1. W2IrCu in No. 139: HSE V/N 14 Å3/atom
2. Y3SbBi2 in No. 164: r²SCAN V/N 31 Å3/atom
3. Cd4S2TeSe in No. 119: HSE V/N 23 Å3/atom
4. delafossite CuGaO2 in R-3m, at 5 GPa: r²SCAN V/N 11 Å3/atom; vs measured: CuGaO2 (R-3m) at ambient pressure: volume 11.32 Å³/atom (diffraction)
5. NbMoSi4 in No. 12, under 3 GPa: SevenNet-l3i5 (machine-learned potential) V/N 14 Å3/atom
6. Sr2PtZn in No. 38: r²SCAN V/N 29 Å3/atom
7. BaGaAl in No. 129: HISS V/N 28 Å3/atom
8. alpha-HgS: HSE06+D3(BJ) V/N 23 Å3/atom; vs measured: volume 23.55 Å³/atom (diffraction)
9. LiScPb2O6 in No. 146, +0.8% axial strain in the [11-20] direction: GGA-PBEsol V/N 13 Å3/atom
10. GeSi9 in R3m: PET-MAD-S 1.6 (machine-learned potential) V/N 20 Å3/atom
11. Rb2SnCl6 in No. 164: r2SCAN-L V/N 28 Å3/atom; vs measured: Rb2SnCl6 (Fm-3m): volume 28.94 Å³/atom (diffraction)
12. ZnAl2GeN4 in No. 121: HSE V/N 11 Å3/atom